First-principles data

Task: estimate the DFT (PBEsol) result for MgZn2O3 [I-4m2, tetragonal].
Answer: volume 11.8 Å³ per atom

Task: estimate the HSE06+D3(BJ) result for a sheet of Al2NCl (+0.75% biaxial strain in its plane).
Answer: electron affinity 2.54 eV

Task: estimate the DFT (PBEsol) result for LaFe2Pb2 [I4/mmm, tetragonal].
Answer: density 9.877 g/cm³, mean distance to the nearest neighbour 2.786 Å, lattice constant a 4.316 Å, lattice constant c 12.01 Å and mean distance from the La site to its 8 nearest neighbours 3.397 Å

Task: estimate the DFT (PBE) result for K2WCuF6 [Fm-3m] (remark: doubtful).
Answer: volume 15.9 Å³ per atom

Task: estimate the SevenNet-0 (machine-learned potential) result for B1-molybdenum mononitride.
Answer: energy of formation -0.20 eV per atom
In experiments on MoN (phase not stated), the formation enthalpy is -17 kcal/mol.

Task: estimate the DFT (PBE) result for ordered Hf0.5Ti0.5N [Pmmn, orthorhombic] (pressure: 3 GPa).
Answer: volume 10.6 Å³ per atom

Task: estimate the DFT (PBE) result for fcc platinum.
Answer: density of states within about 0.2 eV of the Fermi level 1.872 states/eV per atom, mean Fermi velocity 4.073 10⁵ m/s, shear modulus (Hill average) 58.61 GPa, Young's modulus (Hill average) 163.2 GPa, elastic constant C11 313.2 GPa and elastic constant C12 222.4 GPa
Measurements on it find a shear modulus of 61 GPa (polycrystal, 291 K, pure, cast), a Young's modulus of 168 GPa (293 K), a C11 of 346.7 GPa (fcc, 298 K) and a C12 of 250.7 GPa (cubic, single crystal).

Task: estimate the DFT (PBEsol) result for ordered Ga0.5Al0.5N [Pmc21, orthorhombic] (uniaxial [010] strain of -2%).
Answer: mean electron mass 0.25 electron masses

Q: What does r2SCAN meta-GGA give for Ba3HfSn2O9 [Pmmm] (on the lattice of Ba3HfTi2O9)?
A: The mean electron mass is 0.30 electron masses.

Task: estimate the DFT (PBEsol) result for ordered NiIn0.5Al1.5 [Fmm2, orthorhombic].
Answer: density 5.864 g/cm³, mean distance to the nearest neighbour 2.506 Å, lattice constant a 4.978 Å, lattice constant b 8.587 Å, lattice constant c 8.298 Å and mean distance from the Ni site to its 10 nearest neighbours 2.528 Å

Task: estimate the r²SCAN+rVV10 result for 2H-tungsten(IV) sulfide.
Answer: calculated band gap 1.10 eV
As measured, it has a band gap of 1.35 eV (layer-type).

Q: What does GFN1-xTB (tight binding) give for NbMoSe4 [Cm, monoclinic] (uniaxial [100] strain of +0.75%)?
A: The volume is 18.4 Å³ per atom.

Q: What does DFT (PBEsol) give for Cs2LiScCl6 [R-3m]?
A: The volume is 26.7 Å³ per atom.
As measured, Cs2LiScCl6 (R-3m) has a volume of 27.66 Å³/atom (diffraction).

Q: What does BLYP give for titanium orthosilicate [F-43m, cubic] (using the HfSiO4 cell parameters)?
A: The calculated smallest direct gap is 3.405 eV.

Q: What does PW91 give for Ge4SnSiN8 [R3m, rhombohedral]?
A: The mean electron mass is 0.51 electron masses.

Q: What does PET-OMAD-S+D3(BJ) (machine-learned potential) give for ZrPtS4 [P2/m, monoclinic] (uniaxial [010] strain of +2%)?
A: The energy relative to the unstrained cell is 3.236 meV/atom and the uniaxial stress, positive in tension is 2.773 GPa.

Q: What does DFT-LDA give for AuCo4In3 [P-6m2, hexagonal]?
A: The density of states within about 0.2 eV of the Fermi level is 1.143 states/eV per atom, the spin polarisation near the Fermi level is -65.95 % and the largest spin moment on one atom is 1.775 μB.

Task: estimate the MACE-MPA-0 (machine-learned potential) result for Ba2TaOsO6 [P4/mmm].
Answer: shear modulus (Hill average) 67.08 GPa, Young's modulus (Hill average) 177.6 GPa, elastic constant C11 248.6 GPa, elastic constant C12 131.2 GPa, elastic constant C13 123.3 GPa and elastic constant C33 256.6 GPa

Q: What does PET-MAD-S 1.6 (machine-learned potential) give for In8SeSTe6 [Cmm2]?
A: The volume is 31.8 Å³ per atom.

Task: estimate the PBE+D3(BJ) result for a sheet of WMo3SeTe7.
Answer: lattice constant a 3.437 Å, lattice constant b 6.233 Å, mean distance to the nearest neighbour 2.710 Å and height between the outermost atoms 10.65 Å

Task: estimate the PBEsol+D3(BJ) result for cubic perovskite potassium trifluoromagnesate [Pm-3m, cubic].
Answer: calculated smallest direct gap 7.630 eV

Task: estimate the DFT (PBEsol) result for CdMn4S5 [R-3m, rhombohedral] (-0.75% (0001) biaxial strain).
Answer: strain normal to the (0001) plane 0.701 %

Q: What does rev-vdW-DF2 give for HfPdTe2S2 [P2/m, monoclinic] (remark: doubtful: it includes the strain energy of another functional's geometry)?
A: The energy of formation is -0.68 eV per atom.

Task: estimate the DFT (PBEsol) result for RuCoNiSi6 [I4mm, tetragonal] (pressure: 3 GPa).
Answer: volume 13.2 Å³ per atom